| compound | space group | system | method | remark | result | expt. |
|---|---|---|---|---|---|---|
| ScGaN2 | R3m | - | HSE06+BSE | - | refractive index at 589 nm with excitons 2.579 | - |
| Al8In | #139 | - | mBEEF | - | calculated band gap 0.00 eV | - |
| Sn5Ge4Si3 | #156 | - | PET-OMat-S (machine-learned potential) | - | shear modulus (Hill average) 28.08 GPa; Young's modulus (Hill average) 70.55 GPa; elastic constant C11 84.73 GPa; elastic constant C12 28.85 GPa; elastic constant C13 25.89 GPa; elastic constant C33 105.2 GPa | - |
| Ta2Ti | #139 | - | DFT-PBEsol | - | bulk modulus 167 GPa | - |
| Cs2K2BeSb2 | #166 | - | DFT-PBEsol | - | energy of formation -0.33 eV per atom | - |
| ordered Cs0.5K1.5AuAs | #6 | - | TASK | doubtful | hole mass (harmonic mean over directions) 2.899 m_e | - |
| HfFeCoGa | #216 | - | AM05 | - | density of states within about 0.2 eV of the Fermi level 0.211 states/eV per atom; mean Fermi velocity 2.402 10⁵ m/s | - |
| RbLi2Sb | R-3m | - | hybrid DFT (HSE06) | - | calculated band gap 1.15 eV | - |
| yttrium orthoaluminate | #74 | ε_[100] = -3%, uniaxial | DFT-PBEsol | - | volume 9.9 Å³ per atom | unstrained YAlO3 (P63/mmc): volume 12.34 Å³/atom (diffraction) |
| calcium tungstate | #88 | +1.5% shear deformation between [001] and [110] | hybrid DFT (HSE06) | - | calculated band gap 5.71 eV | - |
| CaGaAlSe2S2 | #4 | - | DFT-PBEsol | - | hole mass (harmonic mean over directions) 1.213 m_e; highest zone-centre vibration of the computed cell 441.9 cm⁻¹; energy of mixing from CaGaAlS4 and CaGaAlSe4 in the Cmcm structure 5.341 meV/atom | - |
| Mg2ZnC3N6 | #12 | pressure: 16 GPa | HSEsol | - | calculated band gap 4.59 eV | - |
| Hf4AgGaN2 | #187 | - | DFT (r2SCAN) | - | resistivity at 300 K 35.9 μΩ cm | - |
| Ti3Ta2NbCu3Ru3 | #35 | - | vdW-DF3-opt1 | - | volume 14.6 Å³ per atom | - |
| Cr3Si-type Ta3Si | - | - | PET-MAD-S 1.6 (machine-learned potential) | - | energy of formation -0.33 eV per atom | Ta3Si (P42/n): formation enthalpy -0.399 eV/atom (298 K) |
| BaCu2SiS4 | I-42m | - | DFT (r2SCAN) | without LO-TO splitting | top optical phonon 513 cm⁻¹ | - |
| BGa2As2Sb | #156 | - | PET-OMat-S (machine-learned potential) | - | bulk modulus 68 GPa | - |
| Hf3TiO8 | C2/m | -1.6% biaxial strain in the (001) plane | r2SCAN+D3(BJ) | - | lowest optical phonon at the zone centre (negative if imaginary) 74.42 cm⁻¹; mean electronic relative permittivity 4.942; long-wavelength refractive index (mean over directions) 2.223 | - |
| MnRuAuAl | #216 | - | DFT-PBEsol | - | energy of formation -0.18 eV per atom | - |
| Be2CdZn2S5 | #160 | - | hybrid DFT (HSE06) | - | calculated band gap 3.22 eV | - |
| SrNi | P63/mmc | on the lattice of BaNi | hybrid DFT (HSE06) | - | lowest optical phonon at the zone centre (negative if imaginary) 11.29 cm⁻¹ | - |
| magnesium molybdate | #141 | - | DFT (r2SCAN) | - | volume 12.5 Å³ per atom | MgMoO4 (C2/m): volume 13.23 Å³/atom (293 K, diffraction) |
| FeCu2Sn4 | I4/mmm | - | hybrid DFT (HSE06) | - | calculated band gap 0.00 eV | - |
| LaLuY2O6 | #6 | - | r2SCAN+D3(BJ) | doubtful: it includes the strain energy of another functional's geometry | energy of formation -3.82 eV per atom | - |
| Cs2BaCl4 | #139 | - | HLE16 | - | calculated band gap 6.47 eV | - |
| TaRuCu2 | #139 | - | SCAN | - | volume 13.3 Å³ per atom | - |
| LiMoOsGa | #216 | - | DFT-PBEsol | - | volume 13.5 Å³ per atom | - |
| Ba2ZrTaO6 | #225 | fixed Ba2TiTaO6 cell | DFT-PBEsol | - | resistivity at 300 K 11.9 μΩ cm | - |
| RbLi2AsBr6 | #148 | - | SCAN+rVV10 | - | volume 31.4 Å³ per atom | - |
| KCd2InSe2S2 | Fmm2 | - | HISS | - | volume 28.9 Å³ per atom | - |
| TlMgBiBr6 | #149 | - | hybrid DFT (HSE06) | - | calculated smallest direct gap 3.962 eV; hole mass (harmonic mean over directions) 1.825 m_e | - |
| AgInSTe | #9 | - | DFT-PBEsol | - | volume 28.0 Å³ per atom | - |